Simulation summary

DFT (r2SCAN) predicts that a (010) slab of orthorhombic Sc2HfPd3Ge3 in Amm2, no. 38 (slab thickness = 5.8 Å) has a DOS within ~0.2 eV of E_F of 0.583 states/eV per atom.

MACE-MPA-0+D3(BJ) (machine-learned potential) gives wolframite-type scandium tantalate a VRH shear modulus G of 71.19 GPa, a Hill Young's modulus E_H of 187.6 GPa, a ν_H of 0.318, a polycrystalline longitudinal sound velocity of 6.248 km/s, a transverse sound velocity v_t of the polycrystalline aggregate of 3.230 km/s and an elastic-constant Debye temperature T_D of 473.4 K.

hybrid DFT (HSE06) predicts that a neutral He interstitial in Ag3GeS4 in I-42m (32-atom cell, from the pure elements) (remark: doubtful: it includes the strain energy of another functional's geometry) has an E_f of 0.68 eV.

r2SCAN+rVV10 gives orthorhombic BaCaZnP2 in Cmc21, no. 36 an enthalpy of formation of -1.17 eV per atom.

r2SCAN+D3(BJ)-ATM predicts that RbNa2SbO4 in I-42m has a computed E_g^dir of 3.456 eV.

hybrid DFT (HSE06) gives tetragonal Fe2Al in I4/mmm, no. 139 a net spin moment of 1.79 μ_B/atom.

DFT (r2SCAN) predicts that a neutral P vacancy (site 1 of 3) in Al6P3AsSb2 in Pm (24-atom cell) has an average outward relaxation of the first-neighbor shell around the defect of -0.258 Å and a largest atomic shift in the host crystal of 0.745 Å.

HSE12s gives the (110) surface of Pd5Zn4Al in P4/mmm (4.4 Å film) a DOS within ~0.2 eV of E_F of 0.361 states/eV per atom.

DFT (PBEsol) predicts that orthorhombic Sr5CaZn6 in Cmmm, no. 65 has an elastic-constant Debye temperature T_D of 234.9 K.

DFT (r2SCAN) gives Bi_Zr (site 1 of 2) in rhombohedral ordered Zr0.375Ti0.625N in R-3m, no. 166 (16.7% Bi doping) a DOS within ~0.4 eV of E_F of 0.367 states/eV per atom.

DFT (r2SCAN) gives a neutral vanadium interstitial in orthorhombic VPd4Ni3Ge4 in Amm2, no. 38 (36-atom simulation cell, with respect to the elemental phases) (remark: doubtful) an E_f of 1.95 eV.

PET-OMat-S (machine-learned potential) gives Zn substituting for Ni in UNiSn in F-43m (1 in 8) a ΔE_sub of 1.26 eV.

DFT (PBEsol) predicts that a (100) slab of monoclinic V5Pd7 in C2/m, no. 12 (slab thickness = 8.1 Å) has a DOS within ~0.2 eV of E_F of 1.318 states/eV per atom.

DFT (PBEsol) predicts that orthorhombic La2OSe2 in Cmc21, no. 36 has a cell length a of 4.154 Å, a b of 15.62 Å, a lattice constant c of 7.480 Å, a ρ_calc of 6.183 g/cc, a mean NN distance of 2.621 Å and a minimum distance between any two atoms of 2.348 Å.

PET-OMat-S (machine-learned potential) predicts that a neutral Hf vacancy in ScHfAl4 in F-43m (48-atom cell, from the pure elements) has an E_f of 2.46 eV.

r2SCAN+SOC gives a (11-20) slab of rhombohedral Ti2RhC in R-3m, no. 166 (slab thickness = 7.4 Å) a DOS within ~0.2 eV of E_F of 0.693 states/eV per atom.

DFT (PBEsol) predicts that a (100) slab of orthorhombic CdGaNO in Pca21, no. 29 (slab thickness = 11.6 Å) has a computed E_g^dir of 0.873 eV.

DFT (r2SCAN) predicts that Sc4Ga2O in I4/mmm has a cell length a of 4.205 Å, a lattice constant c of 14.63 Å, a ρ_calc of 4.306 g/cc, a mean NN distance of 2.416 Å and a minimum distance between any two atoms of 2.102 Å.

rMS-RPBEl predicts that a (110) slab of cubic LiZrRhPb in F-43m, no. 216 (slab thickness = 9.2 Å) has a VBM depth below vacuum of 2.90 eV.

vdW-DF3-opt2 gives cubic Ta5W3 in Im-3m, no. 229 a DOS within ~0.4 eV of E_F of 0.932 states/eV per atom.

HLE16 gives a (010) slab of orthorhombic CuBSe2 in Pna21, no. 33 (slab thickness = 11.0 Å) a computed E_gap of 2.26 eV.

DFT (r2SCAN) predicts that ScHfAu4 in C2/m has a DOS within ~0.2 eV of E_F of 0.178 states/eV per atom.

AM05 gives a (010) slab of orthorhombic YTaN2O in Pmc21, no. 26 (slab thickness = 12.2 Å) a computed E_g^dir of 2.364 eV. As measured, bulk YTaN2O (alloy, Pnma) has a band gap of 2.1 eV (diffuse reflectance).

DFT (PBEsol) gives F_N in B1 indium(III) nitride (1 in every 16 substituted) a ΔE_sub of -2.24 eV.